DFT results

1. ordered AlTa₀.₅Nb₀.₅O₄ in I4̄: SevenNet-l3i5 (machine-learned potential) formation energy from the elements -2.75 eV per atom
2. CoCu₂Sn in P4/mmm: revTPSS (remark: doubtful: it includes the strain energy of another functional's geometry) formation energy from the elements 0.03 eV per atom
3. S in P3₂21, at p = 1.5 GPa: revPBE+D3 electron band mass 1.01 mₑ
4. InP: RPBE V/N 27.2 Å^3/atom [lab value: volume = 25.41 Å³/atom (diffraction)]
5. Si₂CGe in Pm: DFT-PBEsol minimum first-shell distance around Si 1.918 Å, longest center-to-vertex distance in the Si coordination polyhedron 2.382 Å
6. RuMn3O8 in Pm: DFT-PBEsol (remark: not the ground state; doubtful: it includes the strain energy of another functional's geometry) formation energy from the elements -1.54 eV per atom
7. TaO₂F in P4/mmm, [110] axis strained uniaxially by +1.5%: DFT-PBEsol strain energy Es 2.113 meV per atom, uniaxial stress σ (positive in tension) 3.156 GPa
8. PbCdS₂ in Cm, [001] axis strained uniaxially by -2.25%: DFT-PBEsol theoretical bandgap 0.92 eV
9. NbMo₃N₄ in P2/m: SCAN V/N 10.2 Å^3/atom
10. HfSiO4 in I41/amd, +1.12% shear strain between [100] and [001]: DFT-PBE minimum optical phonon frequency ω_min at the Γ point (imaginary modes negative) 144.6 cm-1
11. AgAuB₂C₂ in P3̄m1: r²SCAN+rVV10 electronic DOS in a window of about ±0.2 eV centered on the Fermi energy 0.210 states/eV per atom
12. Cs₂HfCl₆ in Fm3̄m: r²SCAN+rVV10 theoretical bandgap 4.66 eV [lab value: optical gap = 5.6 eV (powder, photoluminescence excitation maximum of the intrinsic 375 nm emission)]
13. C in Fmmm, +2% uniaxial strain along [100], other dimensions held: DFT-HSE06 theoretical bandgap 0.00 eV [lab value: C (diamond, Fd-3m): band gap = 5.47 eV (undoped)]
14. ordered PbZr₀.₅Ti₀.₅O₃ in P4mm, +1.2% (001) biaxial strain: DFT-r2SCAN cell parameter a 4.062 Å, unit-cell edge length c 8.328 Å, mass density 7.848 g/cm³, average nearest-neighbour interatomic distance 2.082 Å, minimum first-shell distance around O 1.780 Å, longest center-to-vertex distance in the O coordination polyhedron 2.161 Å
15. SiGe in Imm2: PET-OMAD-S (machine-learned potential) V/N 21.2 Å^3/atom
16. LaBi₂O₄Cl in P4/mmm: DFT-PBEsol theoretical Eg (direct) 1.518 eV [lab value: LaBi2O4Cl (P21/c): band gap = 2.79 eV (powder, optical absorption edge)]
17. NbNiSi in F4̄3m, at p = 6 GPa: PET-OMAD-S (machine-learned potential) minimum optical phonon frequency ω_min at the Γ point (imaginary modes negative) 272.6 cm-1
18. SnSe, freestanding sheet, strained +0.75% along both in-plane axes: DFT (LDA) minimum optical phonon frequency ω_min at the Γ point (imaginary modes negative) 41.20 cm-1
19. KBiF₆ in P4₂/mcm: SevenNet-l3i5 (machine-learned potential) V/N 18.8 Å^3/atom [lab value: KBiF6 (P-4c2): volume = 17.33 Å³/atom (diffraction)]
20. ZrVSi2 in Pmn21: DFT (LDA) electronic DOS in a window of about ±0.2 eV centered on the Fermi energy 0.661 states/eV per atom
21. PdPt₂NiSi₄ in Pm: DFT (LDA) (remark: doubtful: it includes the strain energy of another functional's geometry) formation energy from the elements -0.65 eV per atom
22. Ba2ZrTiO6 in Amm2, +2% biaxial strain in the (100) plane, other dimensions held: DFT-PBE minimum optical phonon frequency ω_min at the Γ point (imaginary modes negative) 69.67 cm-1
23. wurtzite CuCl in P6₃mc: PBE+D3 V/N 19.1 Å^3/atom [lab value: volume = 21.25 Å³/atom (diffraction)]
24. SnPbSiO₆ in P2: MACE-MPA-0 (machine-learned potential) (remark: without LO-TO splitting) highest optical phonon frequency at Γ 971 cm-1
25. MgIn in Pm3̄m: LAK V/N 23.7 Å^3/atom [lab value: MgIn (P4/mmm): volume = 23.03 Å³/atom (diffraction)]
26. WMoSe2Te2 in P21/m: PBE+D3(BJ) minimum first-shell distance around Se 2.516 Å, longest center-to-vertex distance in the Se coordination polyhedron 2.669 Å
27. HfSiTe, sheet: DFT (LDA) (remark: doubtful) electronic DOS in a window of about ±0.2 eV centered on the Fermi energy 0.312 states/eV per atom
28. Sr₂HfGeO₆ in Fm3̄m: PBEsol+U (remark: doubtful) directionally averaged hole effective mass (harmonic mean) 1.153 mₑ
29. Mn₅NiSnGe in Amm2, [001] axis strained uniaxially by -1.5%: DFT-r2SCAN electronic DOS in a window of about ±0.2 eV centered on the Fermi energy 0.713 states/eV per atom, spin polarization near EF -32.05 %, largest single-site spin moment (m_max) 3.233 Bohr magnetons
30. Al₆PAs₂Sb₃ in P3m1: DFT-PBEsol (remark: doubtful) electron band mass 0.36 mₑ
31. Ti₃VC₂N₂ in R3m, -3% (0001) biaxial strain: DFT-PBEsol V/N 9.0 Å^3/atom
32. AlSbNP in P3m1: WC electronic DOS in a window of about ±0.2 eV centered on the Fermi energy 0.166 states/eV per atom, average electron speed at the Fermi level 5.513 10⁵ m/s